Task: estimate the CHGNet 0.3.0 (machine-learned potential) result for the C54-titanium disilicide (1 1 0) surface (8.2 Å film).
Answer: surface energy γ 1.29 J m⁻²

Task: estimate the DFT-PBE result for AlInAsSb (Pm).
Answer: elastic-constant Debye temperature TD 250.2 K

Task: estimate the MACE-MPA-0 (machine-learned potential) result for a Sc-for-Zr substitution (next to 2 Al, 3 Pb and 6 Zr) in PbAlZr4 (P-6m2) (1 in 24).
Answer: substitution energy -0.13 eV

Q: What does DFT-PBEsol give for the (10-10) surface of 6H-ZnS (P63mc) (7.6 Å film)?
A: The surface energy γ is 0.87 J m⁻².

Task: estimate the DFT-PBEsol result for MnFeS2O8 (C2/m).
Answer: magnetization M 0.75 μB/atom

Q: What does PET-OMat-S (machine-learned potential) give for Ag substituting for Cd (site 3 of 4) in Cd4SeTe3 (R3m) (1 in 16)?
A: The substitution energy is 1.05 eV.

Q: What does DFT-r2SCAN give for Mo2Ta2O11 (R-3m) (remark: doubtful: it includes the strain energy of another functional's geometry)?
A: The E_form is -2.59 eV per atom.

Q: What does DFT-HSE06 give for neutral As on the Sb site in Al3As2Sb (P3m1) (54-atom cell)?
A: The calculated largest energy gap near the Fermi level is 1.554 eV and the calculated gap between the highest occupied and lowest unoccupied levels is 1.554 eV.

Q: What does GFN1-xTB (tight binding) give for PbSnSi4Ge6 (C222)?
A: The K0 is 69 GPa.

Q: What does PW91 give for the neutral S vacancy in Cd2SSe (P-4m2) (under +3% of biaxial strain in the (001) plane, 32-atom cell, from the pure elements) (remark: doubtful: it includes the strain energy of another functional's geometry)?
A: The formation enthalpy is 2.31 eV.

Task: estimate the DFT-PBEsol result for the AlCuCoTi (1 1 0) surface (Pmm2) (4.4 Å film).
Answer: surface energy γ 1.72 J m⁻²

Q: What does DFT-r2SCAN give for the α-PbO2-type germanium(IV) oxide (1 0 0) surface (Pbcn) (6.5 Å film)?
A: The average nearest-neighbour interatomic distance is 1.823 Å, the vertical distance between the film's topmost and bottommost nuclei is 6.300 Å and the minimum atomic pair distance r_min is 1.765 Å.

Task: estimate the DFT-PBEsol result for a Se-for-Sb substitution (next to 4 Ga) in Ga3In3As4Sb2 (P3m1) (1 in 6).
Answer: a 4.265 Å, cell length c 20.87 Å, doped-site bond distance d_avg, averaged over the 4 nearest neighbours 2.594 Å and lattice volume change on a per-atom basis -0.315 %

Q: What does DFT-HSE06 give for titanium(IV) oxide (P3_121)?
A: The calculated largest energy gap near the Fermi level is 4.992 eV and the calculated gap between the highest occupied and lowest unoccupied levels is 4.992 eV.
In experiments on TiO2 (TiO2(B)), the band gap is 3.0 eV (n-type).

Task: estimate the DFT (LDA) result for the trigonal potassium germanium fluoride (10-10) surface (19.5 Å film) (remark: doubtful: it includes the strain energy of another functional's geometry).
Answer: surface energy γ 0.29 J m⁻²

Task: estimate the DFT-PBEsol result for the (010) surface of K4NaCl5 (Immm) (6.2 Å film).
Answer: average nearest-neighbour interatomic distance 2.985 Å, vertical distance between the film's topmost and bottommost nuclei 3.698 Å and minimum atomic pair distance r_min 2.781 Å

Task: estimate the HSE06@PBE result for ZnCdSe2 (R3m).
Answer: calculated minimum direct band gap 1.604 eV
In the lab, ZnCdSe2 (alloy, F-43m) shows a band gap of 2.1 eV (experimental value quoted from Adachi's 2009 compilation).

Task: estimate the AM05 result for V2TaN3 (P-6m2).
Answer: electronic density of states near the Fermi level (within about 0.4 eV) 0.168 states/eV per atom

Task: estimate the SevenNet-0 (machine-learned potential) result for a B-for-Al substitution (site 3 of 3) in Al3Ag2Co (P3m1) (1 in 12).
Answer: substitution energy 1.17 eV

Task: estimate the DFT (LDA) result for the Mg4Se3Te (0 1 0) surface (Cm) (4.3 Å film).
Answer: ionization potential (IP) 6.33 eV

Task: estimate the DFT-PBE result for NiFe (C2/m).
Answer: E_form -0.03 eV per atom

Task: estimate the DFT-PBEsol result for a (110)-oriented film of Al2NiRu (about 10 Å thick).
Answer: work function 4.88 eV

Q: What does r2SCAN+D4 give for the Al2NP (11-20) surface (P3m1) (5.2 Å film)?
A: The ionization potential (IP) is 5.58 eV.

Q: What does DFT (LDA) give for GaAlS3 (R3c)?
A: The elastic-constant Debye temperature TD is 462.0 K.